Simulation summary

With DFT (r2SCAN), we obtain for SrYMgTaO6 (010) (space group Pc) an ionization potential of 5.73 eV. Experimentally, MnTe (P63mc) has an ionisation energy of 5 eV (film, UPS work function plus XPS valence-band maximum). Calculations on α-manganese monotelluride (20-23) with DFT (r2SCAN) yield an ionization potential of 4.81 eV. With r2SCAN+rVV10, we obtain for calcium hexafluorophosphate (001) (space group P-4m2) an ionization potential of 10.85 eV. Calculations on the (001) face of thallium barium tantalum oxide TlBa2Ta3O10 (space group P4/mmm) with r2SCAN+rVV10 yield an ionization potential of 6.13 eV. With r2SCAN+rVV10, we obtain for the (010) face of zirconium niobium chloride ZrNb2Cl6 (space group P-1) an ionization potential of 4.90 eV. With DFT (r2SCAN), we obtain for Na2Sr4(O2)5 (001) (space group C2/m) an ionization potential of 4.17 eV. Calculations on the (102) surface of Ba3SrIn4O10 (space group P42/mmc) with DFT (r2SCAN) yield an ionization potential of 4.04 eV. Calculations on the (0001) surface of LaHI2 (space group P63/mmc) with r2SCAN+rVV10 yield an ionization potential of 6.70 eV. With DFT (r2SCAN), we obtain for ordered Hf0.5Zr0.5O2 (111) (space group Pban) an ionization potential of 7.17 eV. With DFT (r2SCAN), we obtain for the (211) face of barium lead titanium oxide Ba2PbTiO6 (space group Fm-3m) an ionization potential of 5.33 eV. With r2SCAN+rVV10, we obtain for Sr4GeTe2 (110) (space group Pbam) an ionization potential of 3.06 eV. With DFT (r2SCAN), we obtain for orthorhombic vanadium(III) orthophosphate (010) (space group Cmcm) an ionization potential of 6.92 eV. Calculations on uranyl selenate (100) (space group P-1) with r2SCAN+D4 yield an ionization potential of 9.20 eV. With r2SCAN+U+rVV10, we obtain for the (001) face of iron chromium oxide Fe2Cr3O12 (space group P2_1/c) an ionization potential of 8.14 eV. Calculations on the (100) surface of Cs2CuBi (space group Cmcm) with DFT (r2SCAN) yield an ionization potential of 1.55 eV. Calculations on double perovskite Eu2HoTaO6 (10-1) with DFT (r2SCAN) (remark: 4f levels left out) yield an ionization potential of 2.29 eV. With r2SCAN+rVV10, we obtain for GaAsO3 (111) (space group C2/c) an ionization potential of 5.45 eV. With DFT (r2SCAN), we obtain for the (10-12) face of lanthanum aluminum tungsten oxide LaAlWO6 (space group P-31c) an ionization potential of 6.68 eV. Calculations on orthorhombic lanthanum indium oxide (121) with DFT (r2SCAN) yield an ionization potential of 6.01 eV. With r2SCAN+rVV10, we obtain for Cd3TeSe2 (116) (space group I-4m2) an ionization potential of 5.78 eV. With DFT (r2SCAN), we obtain for the (10-11) face of dehydrated dioptase (copper(II) metasilicate) an ionization potential of 6.56 eV. Calculations on the (110) face of magnesium zinc fluoride Mg2ZnF6 (space group P4_2/mnm) with DFT (r2SCAN) yield an ionization potential of 8.78 eV. With DFT (r2SCAN), we obtain for CaMgSnSiP4 (010) (space group Pc) an ionization potential of 4.77 eV. With r2SCAN+rVV10, we obtain for the (-111) face of tantalum niobium oxide TaNbO5 (space group P-1) an ionization potential of 7.71 eV. With DFT (r2SCAN), we obtain for the (100) face of strontium bismuth oxide Sr2Bi2O7 (space group Imma) an ionization potential of 5.87 eV. With DFT (r2SCAN), we obtain for ordered In0.25Al0.75P (010) (space group Pmn2_1) an ionization potential of 5.75 eV. With r2SCAN+D4, we obtain for ScSeCl (001) (space group Pmmn) an ionization potential of 6.34 eV. With DFT (r2SCAN), we obtain for hafnium germanate (010) (space group P2_1/c) an ionization potential of 7.74 eV. With r2SCAN+rVV10, we obtain for ordered CdSe0.25S0.75 (010) (space group Pmn2_1) an ionization potential of 6.09 eV. With DFT (r2SCAN), we obtain for Sr2Ca7(O2)(OH)16 (001) (space group C2/m) an ionization potential of 3.98 eV. Calculations on the (100) face of mercury titanium tantalum oxide Hg4Ti6Ta4O25 (space group P2/c) with r2SCAN+U yield an ionization potential of 6.47 eV. Calculations on the (0001) surface of GaSiSe (space group R-3m) with r2SCAN+rVV10 yield an ionization potential of 5.73 eV.